Calculated properties

crystal & symmetry & system & functional & remark & result & experimental value \\
\hline
GeSi14C & P3m1 & - & PBEsol & - & volume 18.9 Å³ per atom & - \\
MoTaN & P4/nmm & +1.6% axial strain in the [100] direction & WC & - & density of states within about 0.2 eV of the Fermi level 0.266 states/eV per atom & - \\
ordered Si$_{1.5}$Ge$_{1.5}$N$_4$ & C2 & - & PBE & - & mean electron mass 0.34 electron masses & - \\
MoSSe & P6$_3$mc & - & TPSS & - & mean electron mass 0.53 electron masses & - \\
Mo$_3$Zr$_3$Si$_2$ & R32 & - & PET-OMAD-S (machine-learned potential) & - & bulk modulus 164 GPa & - \\
β′-ZnAg & - & - & LDA & - & density of states within about 0.2 eV of the Fermi level 0.237 states/eV per atom; mean Fermi velocity 14.81 10⁵ m/s & - \\
L10 GaTi & - & +1.2% axial strain in the [001] direction & PBE & without LO-TO splitting & top optical phonon 253 cm⁻¹ & - \\
ordered Ga$_{0.5}$Al$_{0.5}$As$_{0.875}$Sb$_{0.125}$ & Pm & uniaxially strained by -3% along [001], zero transverse strain & PET-OMAD-S (machine-learned potential) & - & energy relative to the unstrained cell 8.493 meV/atom; uniaxial stress, positive in tension -3.916 GPa & - \\
Sn$_8$CuAu & C222 & -1% axial strain in the [010] direction & PBE & doubtful: the k-mesh, or the interpolation on it, may be too coarse & mean transverse strain 0.306 % & - \\
TaSbO$_5$ & I4mm & - & LDA & doubtful: it includes the strain energy of another functional's geometry & energy of formation -2.05 eV per atom & - \\
AlAu$_2$Mg & P6$_3$/mmc & -3% axial strain in the [0001] direction & r²SCAN & - & uniaxial stress, positive in tension -5.473 GPa & - \\
Ti$_3$S$_4$Te$_2$ & P$\bar{3}$m1 & - & PBE+D3(BJ) & - & lattice constant a 3.442 Å; lattice constant c 17.64 Å; density 4.835 g/cm³; mean distance to the nearest neighbour 2.528 Å & - \\
Hf4Al2CN & P-3m1 & - & PET-MAD-S 1.6 (machine-learned potential) & - & volume 16.0 Å³ per atom & - \\
SnNi$_2$Sc$_2$S & R3m & - & PET-OMat-S (machine-learned potential) & - & volume 17.6 Å³ per atom & - \\
WVN$_2$ & Amm2 & +3% axial strain in the [001] direction & PBE & - & density of states within about 0.2 eV of the Fermi level 0.512 states/eV per atom & - \\
Hf5Ge3 & P63/mcm & -1% biaxial strain in the (10-10) plane & AM05 & - & density of states within about 0.4 eV of the Fermi level 0.481 states/eV per atom & - \\
Ni$_5$PdFeMn & Immm & +2.4% (010) biaxial strain, out-of-plane dimension fixed & PBEsol & - & net moment 1.24 μB per atom & - \\
Ca$_2$NCl (calcium nitride chloride) & R$\bar{3}$m & -1% axial strain in the [0001] direction & PBEsol & - & volume 18.3 Å³ per atom & - \\
demicheleite-(Cl) (bismuth sulfide chloride) & - & +3% axial strain in the [001] direction & PBE+D3(BJ) & - & calculated band gap 1.85 eV & unstrained BiSCl (SbSI type, Pnma): band gap = 1.89 eV \\
Ti$_2$SbP$_2$ & P6$_3$/mmc & - & rev-vdW-DF2 & - & volume 19.6 Å³ per atom & - \\
FeB-type titanium monosilicide & - & - & r²SCAN & - & density of states within about 0.2 eV of the Fermi level 0.278 states/eV per atom & - \\
Pb3HfTi2O9 & P4/mmm & - & MACE-MPA-0+D3(BJ) (machine-learned potential) & - & volume 13.0 Å³ per atom & - \\
Ag$_2$Ge$_2$O$_3$ & R$\bar{3}$m & at p = 6 GPa & PET-OMAD-S (machine-learned potential) & without LO-TO splitting & top optical phonon 712 cm⁻¹ & - \\
In & Pm-3m & - & PBEsol & - & volume 27.3 Å³ per atom & In (I4/mmm): volume = 26.14 Å³/atom (diffraction) \\
hexagonal cadmium telluride & P6$_3$mc & - & AM05 & without LO-TO splitting & top optical phonon 141 cm⁻¹ & CdTe (F-43m): highest zone-centre phonon = 141 cm⁻¹ (Raman scattering) \\
V2W3C2N3 & Pm & -3% biaxial strain in the (001) plane & LDA & doubtful & energy relative to the unstrained cell 52.76 meV/atom & - \\
α-silicon nitride & - & ε$_{biax}$ = -1.5% in the (0001) plane & PBE & doubtful & hole mass (harmonic mean over directions) 1.504 m_e; energy relative to the unstrained cell 7.307 meV/atom & - \\
GaNiMn$_2$N & P4/mmm & - & r²SCAN & - & density of states within about 0.2 eV of the Fermi level 0.635 states/eV per atom; spin polarisation near the Fermi level -16.97 %; largest spin moment on one atom 2.837 μB & - \\
NbSe2 & - & sheet, +1% uniaxial strain along a shortest lattice vector & PBE & without LO-TO splitting & top optical phonon 296 cm⁻¹ & - \\
Sn$_3$Si$_2$GeO$_{12}$ & P1 & - & PBE & - & lattice constant a 5.172 Å; lattice constant b 5.916 Å; lattice constant c 9.449 Å; density 3.889 g/cm³; mean distance to the nearest neighbour 1.754 Å & - \\
Ti$_2$Sr$_2$Sb$_2$OF$_2$ & I4/mmm & ε$_{biax}$ = +1.5% in the (001) plane & PBE & - & density of states within about 0.2 eV of the Fermi level 0.412 states/eV per atom; energy relative to the unstrained cell 3.798 meV/atom; mean in-plane stress, positive in tension 2.109 GPa & - \\
NbFeO$_2$Se$_2$ & Cmmm & - & CHGNet 0.3.0 (machine-learned potential) & not the ground state & volume 16.4 Å³ per atom & - \\